Calculated properties

* hexagonal MnRhAs (P-62m, No. 189): DFT (r2SCAN) largest atomic magnetic moment 3.94 Bohr magnetons, net magnetization 0.00 T, Fermi-level spin polarization magnitude 0.00 %, magnetic energy difference ΔE = E_other − E_FM (lowest-energy other order) -15 meV per magnetic atom; vs measured: ordered moment = 3.55 μB (hexagonal Fe2P-type, for Mn, 6 K, neutron diffraction)